Computed values

crystal & space group & system & method & remark & calculated energy band gap [eV] & experiment \\
\hline
Os$_{2}$ErSi$_{2}$ & I4/mmm, No. 139 & - & hybrid DFT (HSE06) & - & 0.00 & - \\
Tl2SeI4 & I4/mmm & - & hybrid DFT (HSE06) & - & 2.04 & - \\
FeMnSi(10-10) & P-62m, No. 189 & 10.9-Å-thick slab & DFT (r2SCAN) & - & 0.00 & - \\
Mn$_{2}$PbCl$_{6}$(11-20) & P-31m, No. 162 & 9.7-Å-thick slab & DFT (r2SCAN) & - & 2.74 & - \\
Sn$_{4}$AuCo(101) & P4/mmm, No. 123 & 11.1-Å-thick slab & hybrid DFT (HSE06) & - & 0.00 & - \\
GaAuZr(001) & Pnma, No. 62 & 11.8-Å-thick slab & hybrid DFT (HSE06) & - & 0.00 & - \\
AlTi & R-3m, No. 166 & - & hybrid DFT (HSE06) & - & 0.00 & AlTi (P4/mmm): band gap 0 eV (metallic, no gap) \\
GaB$_{2}$P$_{3}$(100) & Imm2, No. 44 & 5.1-Å-thick slab & N12 & doubtful: the gap is so narrow that the bands may be crossed or inverted & 0.04 & - \\
Zn$_{3}$Ni$_{7}$(100) & C2/m, No. 12 & 12.4-Å-thick slab & DFT (r2SCAN) & - & 0.00 & - \\
In$_{3}$Ag(11-20) & P-6m2, No. 187 & 6.5-Å-thick slab & SCAN+rVV10 & - & 0.00 & - \\
MgHf2Ni2 & P4/mbm & (100) surface, 14.4 Å film & hybrid DFT (HSE06) & - & 0.00 & - \\
Ti$_{2}$NiO$_{5}$(001) & Cmcm, No. 63 & 9.8-Å-thick slab & hybrid DFT (HSE06) & - & 3.57 & - \\
Al$_{2}$FeMn(100) & I-4m2, No. 119 & 3.6-Å-thick slab & HISS & - & 0.00 & - \\
Al$_{5}$S$_{6}$ & C2/m, No. 12 & - & HSE03 & - & 0.00 & - \\
Al$_{2}$Cu$_{4}$Ag & - & (100)-cut slab, thickness: approx. 8 Å, indexing: ordered cell, substitution: Ir for outermost Ag & hybrid DFT (HSE06) & - & 0.00 & - \\
Ta2Mo3S10 & Cm & sheet, 1 layer & HISS & - & 0.00 & - \\
TlAsS$_{2}$ & P-1, No. 2 & - & hybrid DFT (HSE06) & - & 1.61 & TlAsS2 (lorandite, P21/c): band gap 1.8 eV \\
Al$_{3}$PdCo$_{2}$Zr$_{3}$(10-10) & P-62m, No. 189 & 6.0-Å-thick slab & hybrid DFT (HSE06) & - & 0.00 & - \\
Sn$_{3}$NiPt$_{2}$La$_{3}$(10-10) & P-62m, No. 189 & 6.6-Å-thick slab & r2SCAN+rVV10 & - & 0.00 & - \\
CoBaF$_{6}$ & R-3m, No. 166 & - & hybrid DFT (HSE06) & - & 2.81 & - \\
TiSiC$_{2}$(100) & P-4m2, No. 115 & 11.1-Å-thick slab & hybrid DFT (HSE06) & - & 1.11 & - \\
CuAsSe$_{2}$ & - & (100)-cut slab, thickness: approx. 8 Å, indexing: ordered cell, substitution: Sb for outermost As & HISS & - & 1.05 & - \\
SrCaS4 & P4/nbm & - & WC & - & 1.11 & - \\
Ti2Pd2Sn & R-3m & (10-11) surface, 3.7 Å film & r2SCAN+SOC & - & 0.00 & - \\